Computed values

When rhombohedral BaTiO3 (R3m) (+3% biaxial strain in the (10-10) plane) is calculated with GGA-PBEsol, the volume is 13.3 Å³ per atom. When unstrained BaTiO3 (R3m) is measured, the volume is 12.84 Å³/atom (diffraction).
We ran r²SCAN on Cu3 Mg3 S4 Te2 (P3m1) (at 1 GPa) and found that its volume is 22.1 Å³ per atom.
When La1 Pt1 Sb1 (I4_1md) is calculated with MS-PBEl, the volume is 25.6 Å³ per atom.
When Ag1 Mo1 Ru5 W1 (Amm2) is calculated with r²SCAN, the volume is 14.3 Å³ per atom.
We ran r²SCAN on Ga5 P3 Se3 (Pmm2) and found that its volume is 22.4 Å³ per atom.
When Cu3 La2 Ru1 (R-3m) is calculated with GGA-PBEsol, the volume is 17.4 Å³ per atom.
When KO3Cl phase II is calculated with WC, the volume is 15.8 Å³ per atom. Measurements on KO3Cl (P21/m) find a volume of 17.05 Å³/atom (diffraction).
We ran GGA-PBEsol on Be1 Cd1 Se2 (I-42d) and found that its volume is 21.7 Å³ per atom.
When L12 TiCo3 (-2.4% biaxial strain in the (111) plane) is calculated with MACE-MPA-0 (machine-learned potential), the volume is 11.3 Å³ per atom. When unstrained TiCo3 (Pm-3m) is measured, the volume is 11.80 Å³/atom (diffraction).
When C1 Si1 (Imm2) is calculated with GFN1-xTB (tight binding), the volume is 12.1 Å³ per atom. As measured, C1 Si1 (R3m) has a volume of 10.33 Å³/atom (diffraction).
When Ge1 S2 (P4_2/nmc) is calculated with r2SCAN+rVV10, the volume is 22.2 Å³ per atom. Experiment gives Ge1 S2 (I-42d) a volume of 22.88 Å³/atom (diffraction).
When F3 S1 Se2 Y3 (R32) is calculated with HSE, the volume is 17.7 Å³ per atom.
When CdPtSn2O6 (Cmmm) (-0.75% uniaxial strain along [001]) is calculated with MACE-MPA-0 (machine-learned potential), the volume is 13.0 Å³ per atom.
We ran r²SCAN on NbPt (Amm2) and found that its volume is 16.6 Å³ per atom.
When Ag2 Mo1 Ta4 W1 (Amm2) is calculated with GGA-PBEsol, the volume is 16.9 Å³ per atom.
When Ag2 Ca1 Si4 Sr1 Zn2 (C222) is calculated with mBEEF, the volume is 19.2 Å³ per atom.